TiH₂ (titanium dihydride) in I4/mmm, no. 139, in the ZrH₂ lattice / DFT (PBEsol) / near-Fermi-level density of states (DOS, window half-width ≈ 0.2 eV): 0.383 states/eV per atom / Fermi velocity averaged over the Fermi surface: 2.386 10⁵ m/s
Nb in Im-3m / r2SCAN meta-GGA / average volume per atom: 18.0 Å3/atom; vs experiment: volume 18.56 Å³/atom (diffraction)
VWN₂ in P6̄m2, no. 187 / DFT (PBEsol) / volumetric mass density: 11.78 g/cm³ / mean distance to the closest neighbouring atom: 2.104 Å / lattice constant a: 2.802 Å / cell parameter along the c axis: 5.448 Å / W-site bond length averaged over the 6 nearest neighbours: 2.137 Å
PtHfSi in Pnma, no. 62 / DFT (PBEsol) / volumetric mass density: 14.12 g/cm³ / mean distance to the closest neighbouring atom: 2.546 Å / lattice constant a: 6.519 Å / lattice parameter b: 3.867 Å / cell parameter along the c axis: 7.496 Å / Pt-site bond length averaged over the 12 nearest neighbours: 2.808 Å; vs experiment: a = 6.544, b = 3.88, c = 7.5 Å (X-ray diffraction, on the paper's own axes)